Calculations on In4Sr3BaAs4 (space group I4mm) with PET-MAD-S 1.6 (machine-learned potential) yield a formation enthalpy of -0.88 eV/atom.
With LDA, we obtain for In2Ru4WTa (space group R-3m) (1/1 SL) a density of states N(E) averaged over approximately EF ± 0.4 eV of 0.821 states/eV per atom.
With SevenNet-l3i5 (machine-learned potential), we obtain for WMoBa2O8 (space group P2/c) (2/2 SL) a bulk modulus of 54 GPa.
Calculations on Zn2CdSb2 (space group P-3m1) with SevenNet-0 (machine-learned potential) yield a formation enthalpy of -0.01 eV/atom.
Calculations on Lu2La2Si2O (space group I4/mmm) with SevenNet-l3i5 (machine-learned potential) yield a G_Hill of 33.54 GPa, a Hill-averaged Young's modulus of 89.80 GPa, an elastic constant C11 of 148.9 GPa, an elastic constant C12 of 84.36 GPa, an elastic constant C13 of 62.03 GPa and an elastic constant C33 of 128.5 GPa.
With HSE06, we obtain for Mg3ZnSeSTe2 (space group Pm) (2 + 2 superlattice) a crystallographic density Dx of 3.758 g/cm³, an avg. NN distance rNN of 2.547 Å, a lattice constant a of 6.039 Å, a unit-cell edge length b of 4.273 Å, a cell length c of 17.28 Å and a lattice parameter β (conventional cell) of 90.00 deg.
Calculations on PbSe2 (space group Pnnm) with LDA yield a median photon energy hν for optical transitions of 2.125 eV.
With PBEsol, we obtain for VB (space group Pnma) a formation enthalpy of -0.90 eV/atom. When VB (Cmcm) is measured, the formation enthalpy is -138.49 kJ/mol, or -0.71768 eV/atom (298 K).
With HSE06, we obtain for Ga2AlBP3Sb (space group P3m1) (2 + 2 superlattice) a density of states N(E) averaged over approximately EF ± 0.4 eV of 0.113 states/eV per atom.
Calculations on VMoNi4 (space group Pmmm) (1 + 1 superlattice) with r2SCAN yield a crystallographic density Dx of 9.123 g/cm³, an avg. NN distance rNN of 2.494 Å, a lattice constant a of 2.555 Å, a unit-cell edge length b of 3.582 Å, a cell length c of 7.592 Å and a mean interatomic distance between vanadium and its 12 nearest neighbouring atoms of 2.525 Å.
With RS-DDH, we obtain for BiCs2SbS4 (space group R3m) (1/1 SL) (remark: doubtful: the k-mesh, or the interpolation on it, may be too coarse) a calculated bandgap energy of 1.53 eV.
Calculations on GdRbSeS (space group P2/m) with PBEsol yield a formation enthalpy of -1.82 eV/atom.
Calculations on Al4NiPtAgCo (space group Pmm2) (2/2 SL) with PBEsol+DMFT yield a max. long-lived d moment (PM state) of 0.218 Bohr magnetons, a max. instantaneous d moment of 1.315 Bohr magnetons and a quasiparticle mass enhancement factor m*/mb of 1.230.
With MS0, we obtain for CuTaTi (space group P4/nmm) a calculated bandgap energy of 0.00 eV.
Calculations on a sheet of Sc2Se3 (two layers, turned 180°, Se over a deeper Se) with mTASK yield a VBM depth below vacuum of 6.88 eV.
Calculations on CdBa2 (space group I4/mmm) with PET-OMAD-S (machine-learned potential) yield an atomic volume of 43.7 A^3/atom. As measured, it has a volume of 46.23 Å³/atom (diffraction).
Calculations on CdY3N (space group P4/mmm) with HSE06 (remark: doubtful: it includes the strain energy of another functional's geometry) yield a formation enthalpy of -0.79 eV/atom.
Calculations on SnCu2S3 (space group Cc) with r2SCAN (remark: doubtful: it includes the strain energy of another functional's geometry) yield a formation enthalpy of -0.44 eV/atom. In experiments on SnCu2S3 (Cc), the formation enthalpy is -264 kJ/mol (from its formation enthalpy from sulphides).
With rVV10, we obtain for L12 Pt3Fe (remark: not the ground state) a density of states N(E) averaged over approximately EF ± 0.4 eV of 1.136 states/eV per atom, a spin polarization around the Fermi energy of -39.29 %, a largest single-site spin moment (m_max) of 3.285 Bohr magnetons, a magnetocrystalline anisotropy energy (positive for an easy axis) of 0.000 meV/atom, a magnetocrystalline anisotropy energy density (positive for an easy axis) of 0.000 MJ/m³ and an orbital contribution to the magnetic moment of the most magnetic element of 0.094 Bohr magnetons. When it is measured, the ordered moment is 3.3 μB (for Fe, neutron diffraction). When Pt3Fe (chemically disordered, Fm-3m) is measured, the magnetic anisotropy constant is 0.006 MJ/m³ (film, uniaxial Ku, disordered by ion irradiation).
With PET-OMat-S (machine-learned potential), we obtain for Ni4Co3Mo (space group I4/mmm) an atomic volume of 11.3 A^3/atom.
Calculations on Cu3Pt (space group I4/mmm) with r2SCAN yield a formation enthalpy of -0.16 eV/atom. When Cu3Pt (Pm-3m) is measured, the formation enthalpy is -43.19 kJ/mol (powder, direct synthesis calorimetry).
Calculations on AlPd3 (space group Pm-3m) with PET-OMat-S (machine-learned potential) yield an atomic volume of 14.9 A^3/atom.
With PBEsol+DMFT, we obtain for Nb2Hf2C2SeS (space group P-6m2) (1/1 SL) a max. long-lived d moment (PM state) of 0.112 Bohr magnetons, a max. instantaneous d moment of 1.687 Bohr magnetons and a quasiparticle mass enhancement factor m*/mb of 1.065.
With PBEsol, we obtain for LaAlSe2 (space group Pm) an atomic volume of 23.8 A^3/atom.